Calculated properties

InGaN₂ (space group P-4m2); GGA-PBE; volume 13.8 Å³ per atom
Ba₂Hf₂N₃Cl₃ (space group P-4m2); GGA-PBE; volume 21.4 Å³ per atom
HfGeO4 (space group Pmn21), -0.8% biaxial strain in the (001) plane; PET-MAD-S 1.6 (machine-learned potential); volume 17.7 Å³ per atom; vs lab value: unstrained HfGeO4 (I41/a): volume 10.34 Å³/atom (diffraction)
In₃Ga₅Te₃Se₅ (space group P3m1), +0.8% biaxial strain in the (11-20) plane; PBE+D3(BJ); volume 28.5 Å³ per atom